| Formula | Space group | Case | measured | Theory | Remark | Result |
|---|---|---|---|---|---|---|
| TiVGe | No. 139 | - | - | LDA | - | cell volume per atom 14.3 Å³/atom |
| SrOsF<sub>6</sub> | No. 148 | - | - | GGA-PBEsol | - | max. atomic spin moment m<sub>s</sub> 1.147 μB |
| D022 TaAl<sub>3</sub> | - | - | - | LAK | - | electronic density of states near the Fermi level (within about 0.2 eV) 0.154 states/eV per atom; average electron speed at the Fermi level 3.522 10⁵ m/s |
| Sr<sub>2</sub>TiBiSe<sub>6</sub> | No. 148 | - | - | HSE | doubtful: it includes the strain energy of another functional's geometry | E<sub>form</sub> -1.18 eV per atom |
| Zr<sub>2</sub>Sn | No. 194 | - | - | MACE-MPA-0 (machine-learned potential) | - | lowest zone-centre optic mode frequency (negative when imaginary) 67.85 cm-1 |
| Zr<sub>2</sub>Nb<sub>2</sub>AlGa | No. 99 | - | - | r²SCAN | - | crystal density 6.709 g/cm³; average nearest-neighbour interatomic distance 2.794 angstrom |
| Rb<sub>2</sub>MnI<sub>6</sub> | No. 225 | fixed K<sub>2</sub>MnI<sub>6</sub> cell | - | GGA-PBEsol | - | net spin moment 0.35 μB per atom |
| SiSn | P3m1 | - | - | B3LYP | - | theoretical minimum direct band gap 1.437 eV |
| Zr<sub>2</sub>WTiTe<sub>8</sub> | No. 12 | - | - | r2SCAN+rVV10 | - | E<sub>form</sub> -0.67 eV per atom |
| Y<sub>2</sub>O<sub>3</sub> | No. 167 | - | Y2O3 (Ia-3): band gap = 5.6 eV (approximate) | GGA-PBEsol | - | theoretical minimum direct band gap 4.556 eV |
| C<sub>24</sub>H<sub>20</sub>O<sub>4</sub> | No. 14 | at 4 GPa | C24H20O4 (P21/c) at ambient pressure: volume = 9.59 Å³/atom (270 K, diffraction) | rVV10 | - | cell volume per atom 7.7 Å³/atom |
| TiW<sub>4</sub> | No. 87 | - | - | AM05 | - | electronic density of states near the Fermi level (within about 0.2 eV) 0.568 states/eV per atom |
| K<sub>2</sub>PbZn<sub>2</sub>S<sub>4</sub> | No. 12 | - | - | GGA-PBEsol | - | E<sub>form</sub> -0.88 eV per atom |
| C<sub>10</sub>H<sub>6</sub>N<sub>4</sub>O<sub>4</sub> | No. 69 | - | - | HSE06+D3(BJ) | - | theoretical bandgap energy 3.16 eV |
| IrCo3Ni3 | R3m | - | - | BEEF-vdW | - | electronic density of states near the Fermi level (within about 0.2 eV) 1.317 states/eV per atom; spin polarization near the Fermi level -58.23 %; max. atomic spin moment m<sub>s</sub> 1.759 μB |
| MgO | Pm-3m | - | MgO (NaCl type, Fm-3m): band gap = 8.0 eV | WC | - | theoretical minimum direct band gap 3.720 eV |
| Pb<sub>5</sub>Sn<sub>2</sub>S<sub>7</sub> | No. 12 | at 2 GPa | - | SCAN | - | threshold energy for strong absorption (10 per micrometer) 1.416 eV; spectral reflectance at 589 nm 46.98 %; 589 nm refractive index 4.849; extinction coefficient κ (λ = 589 nm) 1.541; 193 nm refractive index 0.808; extinction coefficient κ (λ = 193 nm) 1.761 |
| IrPt<sub>5</sub> | No. 12 | - | - | r²SCAN | - | lattice parameter along the a axis 9.187 angstrom; b-axis lattice constant 2.777 angstrom; cell parameter along the c axis 7.850 angstrom; crystal density 21.39 g/cm³; average nearest-neighbour interatomic distance 2.740 angstrom; β (conventional cell) 115.2 ° |
| PdPtLiZn | I4/mmm | - | - | GGA-PBEsol | doubtful: two programs disagree under PBEsol | electronic density of states near the Fermi level (within about 0.2 eV) 0.195 states/eV per atom |
| La<sub>2</sub>BiAlO<sub>6</sub> | No. 87 | - | - | GGA-PBEsol | - | cell volume per atom 13.4 Å³/atom |
| BeSe<sub>2</sub> | No. 58 | at 2 GPa | - | rMS-RPBEl | - | cell volume per atom 17.5 Å³/atom |
| NaCuIn<sub>2</sub>Se<sub>2</sub>Te<sub>2</sub> | No. 5 | - | - | r²SCAN | - | mean Na-site bond distance (CN = 4) 2.884 angstrom |
| ZnPd<sub>2</sub>In | No. 123 | - | - | r²SCAN | - | cell volume per atom 15.7 Å³/atom |
| CdSnAs<sub>2</sub> | No. 25 | - | - | GGA-PBEsol | - | cell volume per atom 28.0 Å³/atom |